Calculated properties

Formula & Symmetry & Case & Functional & Calculated bandgap [eV] & observed \\
\hline
1T-SnSSe & - & sheet, 3 layers & PBE0@PBE & 1.97 & SnSSe (alloy, P-3m1): band gap 1.59 eV (nanostructure, diffuse reflectance) \\
scheelite CaWO4(001) slab & - & 11.5 Å film & PBE & 3.97 & - \\
GaAs(110) slab & - & 6.0 Å film & PBEsol & 0.17 & bulk GaAs (zincblende, F-43m): band gap 1.42 eV (300 K, spectroscopic ellipsometry) \\
Pb6S5Se(10-10) slab & P-3m1, #164 & 7.3 Å film & HSE06@PBE & 1.50 & - \\
LuGaO3(001) slab & C2/m, #12 & 6.0 Å film & r²SCAN & 2.55 & - \\
SrAgCoAs2 & P4/nmm & (100) surface, 8.7 Å film & revPBE & 0.00 & - \\
W2MoSi6(001) slab & C222, #21 & 19.9 Å film & HSEsol & 0.00 & - \\
SiMoN2H4 & Amm2, #38 & sheet, 2 layers & HSE06@PBE & 2.96 & - \\